TlInCl2 (Amm2), (113) surface by r2SCAN+rVV10 => surface energy 0.26 J/m²
ordered SnSe$_{0.5}$S$_{0.5}$ (P2$_{1}$/m) by r2SCAN+rVV10 => volume 25.9 Å³/atom
Cd3BeSe4 (P-43m) by r2SCAN+rVV10 => calculated E$_{g}$^dir 1.61 eV
AgInTe2 (Pna21) by r2SCAN+rVV10 => volume 33.6 Å³/atom; vs expt.: AgInTe2 (I-42d): volume = 33.02 Å³/atom (diffraction)